DFT results

Compound & Space group & System & Method & Result & lab value \\
\hline
CdHg2Te3 & C2 & +3% uniaxial strain along [100], other dimensions held & HSE06@PBE & calculated smallest direct gap 1.381 eV & - \\
fluorite-type NbH2 & Fm-3m & - & GGA-PBEsol & bulk modulus 193 GPa & - \\
4H-silver & - & - & GGA-PBE & volume 17.9 Å³/atom & volume 18.04 Å³/atom (diffraction) \\
monoclinic GeN$_4$Sn$_2$ & No. 11 & uniaxial [001] strain of +3% & r²SCAN & energy relative to the unstrained cell 5.380 meV/atom; uniaxial stress, positive in tension 4.000 GPa & - \\
tetragonal CdS$_2$Zn & No. 115 & ε$_{biax}$ = +0.5% in the (110) plane & SevenNet-l3i5 (machine-learned potential) & energy relative to the unstrained cell 0.209 meV/atom; mean in-plane stress, positive in tension 0.289 GPa & - \\
orthorhombic MoNbSi$_4$ & No. 67 & - & PET-OMAD-S (machine-learned potential) & bulk modulus 178 GPa & - \\
BaPbZr2O6 & P4/mmm & - & optB88-vdW & calculated band gap 3.39 eV & - \\
orthorhombic Ta$_3$W$_5$ & No. 47 & - & r²SCAN & volume 16.6 Å³/atom & - \\